Calculated properties

HSE06+BSE gives Cs3F2Cl in P-3m1 an EB of the lowest-lying direct exciton of 0.944 eV, an EX (lowest bright state) of 5.337 eV and an index of refraction at 589 nm (excitons included) of 1.672.

PBEsol gives CdSe in Fm-3m (at 2 GPa) (remark: without LO-TO splitting) a maximum zone-center phonon frequency (no LO-TO splitting) of 112 cm⁻¹. Experiment gives CdSe (wurtzite, P63mc) at ambient pressure a zone-centre TO phonon of 172 cm⁻¹ (single crystal, E1).

PET-OMat-S (machine-learned potential) gives Ba2Ag3P in Pmm2 a B0 of 40 GPa.

HSE06 gives BaGeN in R-3m a mean density of states in a window of roughly ±0.2 eV centred on EF of 0.854 states/eV per atom.

HISS predicts that CaTiPt2Ge in I-4m2 has a second-order elastic constant C33 of 196.2 GPa, a second-order elastic constant C44 of 34.47 GPa, a polycrystalline Poisson's ratio ν (Hill average) of 0.417, a longitudinal wave speed cL in a polycrystal of 4.050 km s⁻¹, a polycrystalline transverse sound velocity of 1.531 km s⁻¹ and a Debye temperature (elastic) of 194.6 K.

LDA gives MnIr2Al3 in P4/mmm a mean density of states in a window of roughly ±0.2 eV centred on EF of 0.467 states/eV per atom, a DOS spin polarization near EF of -71.65 % and a highest spin magnetic moment among all atomic sites of 1.466 μB.

r2SCAN gives SnSi7 in P3m1 (uniaxial [1-100] strain of -1.6%) a mean density of states in a window of roughly ±0.2 eV centred on EF of 0.063 states/eV per atom, an E(ε) − E(0) of 2.310 meV atom⁻¹ and a σ_uniaxial (tensile > 0) of -2.150 GPa.

optB88-vdW predicts that PtS6F2 in C2/m has an effective mass of electrons of 1.02 mₑ.

r2SCAN gives TlLiCu2Br4 in I222 a formation energy per atom of -0.93 eV/atom.

r2SCAN+SOC predicts that AlZr3 in P63/mmc has a mean density of states in a window of roughly ±0.2 eV centred on EF of 0.809 states/eV per atom.

vdW-DF-cx predicts that TiMoS3Se in P3m1 has a mean density of states in a window of roughly ±0.2 eV centred on EF of 0.352 states/eV per atom.

rVV10 predicts that InSbSeTe2 in C2/m (uniaxial strain ∥ [010]: +3%, transverse dimensions constant) has a min. optical phonon freq. at Γ (imag. as negative) of 35.24 cm⁻¹.

HSE06 predicts that Ru7Al in P-6m2 (remark: doubtful: it includes the strain energy of another functional's geometry) has a formation energy per atom of -0.10 eV/atom.

r2SCAN gives Al4GaN5 in R-3m a V/N of 8.5 Å³/atom.

HSEsol gives NbRuIrCu in Pmmm a min. optical phonon freq. at Γ (imag. as negative) of 125.1 cm⁻¹.

HSE06 gives monoclinic HfO2 (P = 6 GPa) a calculated Eg^dir of 5.879 eV. As measured, HfO2 (monoclinic, P21/c) at ambient pressure has a smallest direct gap of 5.61 eV (powder, 300 K, diffuse reflectance).